DFT results

TiWO$_5$ (100) (Pmn2$_1$, #31), 3.8-Å-thick slab
functional: DFT-r2SCAN
surface energy: 0.55 J/m²

Al$_8$P$_3$As$_5$ (Pm, #6), neutral $\mathrm{V_{As}}$ defect (site 2 of 5), supercell size: 32 atoms
functional: DFT-HSE06
calculated gap between filled and empty levels: 0.000 eV

zeta′-Au$_5$Sn, neutral $\mathrm{V_{Au}}$ defect (next to 9 Au and 3 Sn), supercell size: 24 atoms
functional: DFT-r2SCAN
mean outward shift of the defect site's first shell of neighbours: -0.068 Å
largest shift of a host atom: 0.148 Å

GaScPN (I$\bar{4}$m2, #119)
functional: DFT-PBE
remark: doubtful: the cell and its end members may not have kept one structure
energy of mixing from GaScN2 and GaScP2 in the P4/mmm structure: 189.5 meV/atom

CdBe$_4$Au$_3$ (R3, #146), $\mathrm{Zn_{Be}}$ defect (13-fold site), 25% Zn-doped
functional: DFT-r2SCAN
density of states within about 0.4 eV of the Fermi level: 0.209 states/eV per atom

ZrSnS$_2$Se$_2$ (Pm, #6)
functional: DFT-HSE06
calculated band gap: 0.00 eV

CuAl$_7$ (Cmmm, #65), neutral $\mathrm{Cu_{Al}}$ defect (next to 12 Al), 32-atom cell, Cu-rich growth conditions
functional: PET-OMat-S (machine-learned potential)
formation energy: -0.12 eV

Rh3Si2 (P-3m1), (0001) surface, 10.1 Å film
functional: DFT-PBEsol
surface energy: 1.94 J/m²

nickeline (NiAs), (11$\bar{2}$0) surface plane, 5.5-Å-thick slab
functional: revPBE
work function: 4.62 eV

pyrite IrTe$_2$ (001), 6.5-Å-thick slab
functional: DFT-PBE
surface energy: 0.48 J/m²

NbSe2 (R-3m)
functional: PBE+D3(BJ)
volume: 21.2 Å³ per atom
lab value: NbSe2 (P-6m2): volume = 22.24 Å³/atom (diffraction)

YCuAsP (P4/nmm, #129)
functional: DFT-PBEsol
volume: 17.2 Å³ per atom